Calculated properties

According to r2SCAN+rVV10, As2SO6 [P21212] has a volume of 13.9 Å³ per atom. Experimentally, it has a volume of 14.31 Å³/atom (diffraction).
According to r2SCAN meta-GGA, a random alloy of Ta0.75Nb0.25 [Im-3m] has a volume of 18.1 Å³ per atom.
According to r2SCAN+rVV10, AgSeS2O8 [C2/m] has a volume of 13.4 Å³ per atom.
At the r2SCAN+rVV10 level, FrPb2F5 [I4/mmm] shows a volume of 19.1 Å³ per atom.
According to r2SCAN+rVV10, a disordered solid solution of PbSeS (S content 11.1%) [Fm-3m] has a volume of 28.6 Å³ per atom.
According to r2SCAN meta-GGA, a disordered solid solution of Mo0.233Mn0.767B [Cmcm] has a volume of 9.0 Å³ per atom.
According to r2SCAN+rVV10, a random alloy of W0.75V0.25S2 [R3m] has a volume of 17.8 Å³ per atom.
According to r2SCAN+U, a disordered solid solution of LaV0.75Sc0.25O3 [P2_1/c] has a volume of 12.5 Å³ per atom.
At the r2SCAN meta-GGA level, a disordered solid solution of Zr2NiP0.5As1.5 [P6_3/mmc] shows a volume of 17.1 Å³ per atom.
According to r2SCAN meta-GGA, a disordered solid solution of Sc0.5Ca0.5Ge [Cmcm] has a volume of 21.6 Å³ per atom.
At the r2SCAN meta-GGA level, orthorhombic magnesium silicon nitride shows a volume of 10.6 Å³ per atom.
At the r2SCAN+rVV10 level, a disordered solid solution of SnSeTe (Te content 62.5%) [Pnma] shows a volume of 30.5 Å³ per atom.
According to r2SCAN+rVV10, a disordered solid solution of Sn0.636Si0.364Se2 [P-3m1] has a volume of 24.8 Å³ per atom.
At the r2SCAN+rVV10 level, Rb2Sc2As2O [I4/mmm] shows a volume of 24.0 Å³ per atom.
At the r2SCAN meta-GGA level, Ti2AlN [R3m] shows a volume of 13.1 Å³ per atom.
At the r2SCAN+rVV10 level, a random alloy of AgIn0.25Ga0.75Se2 [I-42d] shows a volume of 25.2 Å³ per atom.